Computed values

r²SCAN predicts that ZnCdC2N4 (R-3m) (1 + 1 superlattice) has a median energy of the optical transitions of 7.412 eV.
TM predicts that Ti2Co4CuRh (P4/mmm, No. 123) ((1,1) superlattice) has a magnetic moment of 0.37 μB per atom.
BEEF-vdW predicts that Sc4Os3Ru3Co2 (R-3m, No. 166) ((2,2) superlattice) has a magnetic moment of 0.12 μB per atom.
HSE predicts that SrInSnH (P3m1, No. 156) has a formation energy of -0.42 eV per atom.
MACE-MPA-0 (machine-learned potential) predicts that ReMoB2 (P2/c, No. 13) ((2,2) superlattice) has a formation energy of -0.33 eV per atom.
GGA-PBEsol predicts that ScWFe (Imma, No. 74) has a volume of 15.5 Å³ per atom.
GGA-PBEsol predicts that nickel digermanide (Fm-3m, No. 225) has a highest zone-centre vibration of the computed cell of 208.4 cm⁻¹, a Poisson's ratio (Hill average) of 0.371, a longitudinal speed of sound in a polycrystal of 4.792 km/s, a transverse speed of sound in a polycrystal of 2.169 km/s and an elastic Debye temperature of 294.2 K.
PBEsol+DMFT gives Fe2CuCo2NiCdGa (P-4m2, No. 115) ((2,2) superlattice) a largest lasting moment of a d shell in the paramagnet of 2.414 μB and a largest instantaneous moment of a d shell of 2.630 μB.
DD-PBE0 predicts that B2AsP (P-4m2, No. 115) ((2,2) superlattice) has a median energy of the optical transitions of 6.611 eV.
PET-OMat-S+D3(BJ) (machine-learned potential) gives Bi2Se2ICl (P3m1, No. 156) ((2,2) superlattice) a bulk modulus of 23 GPa.
GGA-PBEsol gives PdPtTe2 (P-3m1, No. 164) ((3,3) superlattice) a formation energy of -0.30 eV per atom.
GGA-PBEsol gives InAl2GaAs2Sb2 (P1, No. 1) a formation energy of -0.21 eV per atom.
PET-OMAD-S (machine-learned potential) gives CdHgMg4S2Te3Se (Cm) (1 + 1 superlattice) a volume of 28.7 Å³ per atom.
r²SCAN gives TiNi2Pt2 (P2/m) (1 + 1 superlattice) a density of states within about 0.4 eV of the Fermi level of 1.006 states/eV per atom, a spin polarisation near the Fermi level of -36.06 % and a largest spin moment on one atom of 0.918 μB.
GGA-PBEsol predicts that NdPt2SiGe (I4mm, No. 107) ((1,1) superlattice) has a magnetic moment of 0.69 μB per atom.
r2SCAN+SOC gives Ba2CuZn4Ge3 (P-4m2) a density of states within about 0.4 eV of the Fermi level of 0.332 states/eV per atom.
LDA predicts that Ti2MoCu (P4/mmm, No. 123) has a calculated band gap of 0.00 eV.
r²SCAN predicts that Ba2ScBiN6 (P4/mmm, No. 123) ((1,1) superlattice) has a density of 6.302 g/cm³, a mean distance to the nearest neighbour of 2.325 Å, a lattice constant a of 4.340 Å, a lattice constant c of 8.570 Å, a mean distance from Bi to its 6 nearest neighbours of 2.166 Å and a mean distance from Sc to its 6 nearest neighbours of 2.155 Å.
PBEsol+DMFT predicts that Ni3Sb (Pm-3m) has a calculated band gap of 0.00 eV.
PET-MAD-S 1.6+D3(BJ) (machine-learned potential) predicts that Ca2CdZnSe4 (Pmm2, No. 25) has a formation energy of -1.35 eV per atom.
Measurements on SiO2 (P3121) find a volume of 12.58 Å³/atom (diffraction). HSE predicts that beta-cristobalite silicon(IV) oxide (I-42d, No. 122) has a volume of 15.5 Å³ per atom.
HSE predicts that Sr2AgMg (P21/m, No. 11) has a calculated band gap of 0.00 eV.
RPA@r2SCAN predicts that HgSbAs (R3m, No. 160) (remark: doubtful: it includes the strain energy of another functional's geometry) has a formation energy of 0.09 eV per atom.
r²SCAN predicts that body-centered cubic palladium has a density of states within about 0.4 eV of the Fermi level of 1.194 states/eV per atom.
GGA-PBEsol predicts that BaAuGa (Pnma) has a volume of 24.7 Å³ per atom.
PET-MAD-S 1.6 (machine-learned potential) predicts that V4C2SnGe (P-3m1, No. 164) ((2,2) superlattice) has a formation energy of -0.49 eV per atom.
HSE gives BaSrMg2P2H2 (P3m1, No. 156) ((1,1) superlattice) a calculated band gap of 2.37 eV.
HSE gives BaCaCu2AsSb (Pmm2) (2 + 2 superlattice) a calculated band gap of 0.33 eV.
PET-OMat-S (machine-learned potential) predicts that Ba4Cu3Ag3 (P21/m, No. 11) ((2,2) superlattice) has a volume of 32.1 Å³ per atom.
r²SCAN predicts that NiPdAl (P4/nbm, No. 125) ((2,2) superlattice) has a formation energy of -0.40 eV per atom.
PET-OMat-S (machine-learned potential) gives a 2D form of Ni3GaTe2 (remark: doubtful: it includes the strain energy of another functional's geometry) a formation energy of -0.29 eV per atom.
When CdHgO2 (C2/m) is measured, the volume is 15.04 Å³/atom (diffraction). LDA predicts that CdHgO2 (Pmma, No. 51) ((1,1) superlattice) (remark: doubtful) has a volume of 13.1 Å³ per atom.